CrFrSe2 (R3m), As dopant on a Se site (site 1 of 2), substitution level 1/14 by r²SCAN -> length of lattice vector a 3.928 angstrom, c 24.52 angstrom, doped-site bond distance d_avg, averaged over the 3 nearest neighbours 2.530 angstrom, relative change in mean atomic volume 0.182 %
Ti5HfN5 (C2/m), W dopant on a Hf site, substitution level 1/4 by r²SCAN -> length of lattice vector a 9.549 angstrom, lattice constant b 4.303 angstrom, c 6.027 angstrom, doped-site bond distance d_avg, averaged over the 6 nearest neighbours 2.140 angstrom, relative change in mean atomic volume -0.997 %
Cu2Pd9Mg (P4/mmm), Zn dopant on a Cu site, substitution level 1/8 by r²SCAN -> length of lattice vector a 3.870 angstrom, c 11.62 angstrom, doped-site bond distance d_avg, averaged over the 12 nearest neighbours 2.728 angstrom, relative change in mean atomic volume 0.258 %
MoCr2 (Fd-3m), V substituting for Cr, 1 in 16 by r²SCAN -> length of lattice vector a 6.773 angstrom, doped-site bond distance d_avg, averaged over the 6 nearest neighbours 2.446 angstrom, relative change in mean atomic volume 0.693 %
GeSb4Se4 (P-3m1), Al substituting for Ge, 1 in 4 by r2SCAN+rVV10 -> length of lattice vector a 4.080 angstrom, c 16.82 angstrom, relative change in mean atomic volume -0.614 %
ordered Mg0.25Zn0.75O (Cmcm) by r²SCAN -> length of lattice vector a 7.796 angstrom, lattice constant b 7.785 angstrom, c 6.505 angstrom, volumetric mass density 4.785 g cm⁻³, avg. NN distance r_NN 1.940 angstrom, minimum interatomic distance 1.933 angstrom
Al3Sc9O2 (P-3m1), Zn dopant on an Al site (site 1 of 2), substitution level 1/6 by r²SCAN -> length of lattice vector a 6.212 angstrom, c 7.616 angstrom, doped-site bond distance d_avg, averaged over the 12 nearest neighbours 3.102 angstrom, relative change in mean atomic volume -0.388 %
SnGe2N4 (I-42d) by HSE -> length of lattice vector a 6.997 angstrom, c 7.069 angstrom
Sr3Li4Si2N6 (C2/m), O dopant on a N site (7-fold site), substitution level 1/18 by r²SCAN -> length of lattice vector a 6.160 angstrom, lattice constant b 9.647 angstrom, c 6.154 angstrom, ⟨d_NN⟩ at the dopant site 1.722 angstrom, relative change in mean atomic volume 0.051 %
Hf4AuZnC2 (P-6m2) by r²SCAN -> length of lattice vector a 3.270 angstrom, c 14.10 angstrom
EuFeO3 (Pnma) by GGA-PBEsol (remark: not the ground state) -> length of lattice vector a 5.328 angstrom, lattice constant b 7.548 angstrom, c 5.335 angstrom, volumetric mass density 7.918 g cm⁻³, avg. NN distance r_NN 2.008 angstrom, minimum interatomic distance 1.911 angstrom [experiment: a = 5.593, b = 7.688, c = 5.377 Å (295 K, powder XRD, on the paper's own axes), density = 7.34 g/cm³ (orthorhombic)]
Co3Mn4 (R-3), Cd dopant on a Mn site (next to 6 Co and 2 Mn), substitution level 1/16 by r²SCAN -> length of lattice vector a 10.87 angstrom, c 5.026 angstrom, doped-site bond distance d_avg, averaged over the 8 nearest neighbours 2.548 angstrom, relative change in mean atomic volume 2.471 %